DFT results

SnPt2Te6 [#164], -1.6% uniaxial deformation along [0001] by PBE+D3(BJ) → calculated band gap 0.00 eV
LiCoF4 [#14], spin-unpolarized by GGA-PBE → cell volume per atom 10.2 Å³ per atom [lab value: LiCoF4 (P21/c): volume = 10.61 Å³/atom (diffraction)]
ordered ZnSe0.8Te0.2 [#119] by DFT-LDA → cell volume per atom 22.9 Å³ per atom
Ti4VCrC4 [#12], -3.6% biaxial strain parallel to (001), zero out-of-plane strain by GFN1-xTB (tight binding) → total energy per atom referenced to zero strain 43.44 meV atom⁻¹, average in-plane stress (tensile positive) -20.92 GPa
WTiO4 [#30], -2.4% uniaxial deformation along [100] by GGA-PBEsol → D(E) averaged from about 0.4 eV below to about 0.4 eV above E_F 0.616 states/eV per atom, total energy per atom referenced to zero strain 5.193 meV atom⁻¹, uniaxial stress (tension positive) -6.283 GPa
TiWRu3Ni3 [Pmm2], +1.5% biaxial strain in the (100) plane by PET-OMat-S (machine-learned potential) → cell volume per atom 13.3 Å³ per atom
CuCo5S8 [#216] by GGA-PBE (remark: doubtful: it includes the strain energy of another functional's geometry) → E_f -0.42 eV atom⁻¹
Al3PAs2 [#156], fixed Ga3PAs2 cell by WC → direction-averaged hole mass m_h (harmonic mean) 0.265 m₀
MgHfFe2Pt2 [Imm2] by GGA-PBE → E_f -0.54 eV atom⁻¹
Ag3Al5 [#38], +2.25% axial strain along [001] at fixed cross-section by EAM (force field) → total energy per atom referenced to zero strain 3.225 meV atom⁻¹, uniaxial stress (tension positive) 2.505 GPa
Co4NiPtCu2 [P2/m] by r²SCAN → cell volume per atom 11.7 Å³ per atom
TiBiFe2O6 [#146], +4.5% (0001) biaxial strain by GGA-PBEsol → a-axis length 5.507 Å, cell parameter along the c axis 13.27 Å, volumetric mass density 6.639 g cm⁻³, mean distance to the closest neighbouring atom 2.022 Å, minimum first-shell coordination distance d_min of Bi 2.315 Å, longest Bi–neighbour distance in the first coordination sphere 2.469 Å
TiO2-II [Pbcn], -1% uniaxial strain along [001] by MACE-MPA-0 (machine-learned potential) → cell volume per atom 10.5 Å³ per atom [lab value: unstrained TiO2 (P42/mnm): volume = 10.41 Å³/atom (diffraction)]
BaSrZrTiO6 [Pmm2], +1.5% uniaxial strain along [001], other dimensions held by HSE → calculated smallest valence-to-conduction band gap at the same k-point 4.016 eV
inverse perovskite lithium barium fluoride by SevenNet-0+D3(BJ) (machine-learned potential) → bulk modulus B 68 GPa [lab value: bulk modulus = 74.24 GPa (single crystal, 293 K, adiabatic, ultrasonic pulse)]
ordered BaZr0.5Ti0.5Te3 [#164] by r²SCAN → D(E) averaged from about 0.2 eV below to about 0.2 eV above E_F 0.405 states/eV per atom
CoPd [P3m1], spins ferromagnetic by WC → calculated band gap 0.00 eV [lab value: Pd0.5Co0.5 (alloy): band gap = 0 eV (metallic, no gap)]
NbMnCoIn [F-43m], on the lattice of NbMnCoAl by GGA-PBEsol → mean distance to the closest neighbouring atom 2.546 Å, average In-site bond length (8 nearest neighbors) 2.546 Å
Pb2HfSnO6 [#123] by GGA-PBEsol → m_e* 0.30 m₀
Hf3NbO8 [#121] by MACE-MPA-0 (machine-learned potential) → E_f -3.41 eV atom⁻¹
Fe3Co4Ni5 [#25], +3.6% shear, axes [001] and [010] by GGA-PBEsol → mean distance to the closest neighbouring atom 2.413 Å, minimum first-shell coordination distance d_min of Fe 2.403 Å, longest Fe–neighbour distance in the first coordination sphere 2.522 Å
L21 Co2MnSi by PET-OMat-S (machine-learned potential) → bulk modulus B 209 GPa
ordered In0.25Ga0.75Se0.5S0.5 [#156], P = 3 GPa by optB86b-vdW (remark: doubtful) → m_e* 0.13 m₀
Mo2Pt [#155] by MACE-MPA-0 (machine-learned potential) → elastic stiffness c44 83.43 GPa, ν (Hill average) 0.347, longitudinal wave velocity of the polycrystalline aggregate 5.095 km s⁻¹, v_t (polycrystal) 2.463 km s⁻¹, Debye temperature (elastic) 332.3 K